Calculated properties

[r2SCAN+rVV10] holmium antimonide (Ho₄Sb₃) (I-43d): mass density = 9.06 g/cm3, signed distance to the hull of all other phases (positive above) = 42 meV/atom, N(E_F) = 0.92 per eV per atom
[HSE] Mg2Hf(CN2)N2 (P-3m1): calculated bandgap = 2.8 eV
[AMSET (on r2SCAN's bands)] strontium gallium oxide (Sr₂Ga₂O₅) (Ima2), wavelength: 248, thickness: 2000, diameter: 80, bias: 5, gap: HSE06, bands: semilocal, shift: 0.57 (remark: with an input set by hand): photodiode electron mobility μ_n = 86.2 cm²/Vs, hole drift mobility in the photodiode = 8.3 cm²/Vs
[r²SCAN] ScGaO3 (I-4m2): bulk modulus B_0 = 187 GPa
[rev-vdW-DF2] IrC₃O₃Cl (Pma2): mass density = 3.71 g/cm3, signed distance to the hull of all other phases (positive above) = 176 meV/atom
[r²SCAN] TaOBr₃ (P4₂/mnm): ε(0) = 28
[r²SCAN] delta′-NbN: mean atomic volume = 11 Å^3/atom [measured: volume 10.55 Å³/atom (diffraction)]
[r2SCAN+U] beta-FeBiO₃ (Pnma): total magnetic moment per atom = 0.0 Bohr magnetons per atom [measured: FeBiO3 (perovskite): saturation moment per atom 0.01 μB (in a saturating field, 5 K, weak ferromagnetism of canted antiferromagnet, epitaxial film, SQUID magnetometry)]
[HSE] SiC (P6cc): calculated lowest direct bandgap = 3.76 eV [measured: SiC (cubic, F-43m): smallest direct gap 6.0 eV (300 K)]
[r2SCAN+rVV10] HfGaNI (Cmcm): lowest plasma energy E_p over electric-field directions = 0.01 eV, intermediate-to-maximum principal plasma frequency ratio = 0.97, fraction of incident solar radiation absorbed by a flat surface = 51 %, T_vis (daylight, 10 nm thick film) = 75 %, plasmonic figure of merit −ε′/ε″ at 633 nm = 0.00, reflectance (633 nm) = 46 %
[GGA-PBEsol] NiAs-type IrSb, (20-21) slab: surface energy = 1.1 J m⁻²
[r²SCAN] Ac₂Te₃S₂ (Cmcm): ω_p (E ∥ a) = 7.23 eV, intraband plasma frequency for b-axis polarisation = 0.13 eV, c-axis plasma frequency = 7.15 eV
[r2SCAN+rVV10] zinc antimonide (ZnSb) (P6₃/mmc): formation energy = 0.1 eV atom⁻¹ [measured: ZnSb (Pbca): formation enthalpy -4.552 kcal/mol (298 K)]
[phonons alone in r2SCAN, at 300 K] Ti2InC (R-3m), spin-orbit: if heavy: phonon-limited electrical resistivity at 300 K = 13.92 uOhm cm, conduction-electron mean free path at 300 K calculated with r2SCAN plus any correction for spin-orbit interaction = 14.4 nm [measured: Ti2InC (P63/mmc): resistivity 20 μΩ cm (300 K)]
[GGA-PBEsol] ScHf2TiN4 (Cmmm): mean atomic volume = 11 Å^3/atom
[HSE] Al₂Ga₄P₄S₃ (Cmc2₁): formation energy = -0.7 eV atom⁻¹
[r²SCAN] Re-Al compound Re₄Al₃ (P4/nmm): mean atomic volume = 14 Å^3/atom
[r²SCAN] RuAl2 (I4/mmm): shear modulus = 138 GPa, Young modulus = 332 GPa
[r2SCANh] ZrSrSeS₂ (Pnma): calculated bandgap = 1.8 eV
[Boltzmann equation in PET-MAD, on a structure that the potential relaxed and DFT didn't] lead aluminum oxide (PbAl₂O₄) (Ama2), temperature: 300: off-diagonal share of the lattice thermal conductivity at 300 K in an MLIP-based BTE calculation = 13.95 %, Γ_4ph/Γ_total of heat-carrying modes (300 K, BTE, ML potential) = 12.6 %, Λ_50 at 300 K (phonon BTE, MLIP) = 3.6 nm, phonon thermal conductivity along a at 300 K from the BTE with MLIP force constants = 2.16 W m⁻¹ K⁻¹, MLIP-based phonon thermal conductivity in the b direction at 300 K from Boltzmann transport theory = 3.34 W m⁻¹ K⁻¹, κ_ph ∥ c (300 K, BTE, ML potential) = 2.25 W m⁻¹ K⁻¹
[MPB, on r2SCAN with the gap of HSE06] beryllium aluminum tin oxide (BeAl₂SnO₆) (Pnma): shortest wavelength with anomalous dispersion in a waveguide = 539 nm
[r²SCAN] zirconium nickel osmium antimonide (Zr₂NiOsSb₂) (P-4m2), (001) slab, no spin (remark: may be polar): surface energy = 1.8 J m⁻²
[r2SCAN+rVV10] cadmium zinc iodide (CdZnI₄) (I4₁cd): shear modulus = 7 GPa, Young modulus = 17 GPa
[r²SCAN] Y-Bi compound YBi (P-6m2), (10-11) slab: surface energy = 0.8 J m⁻²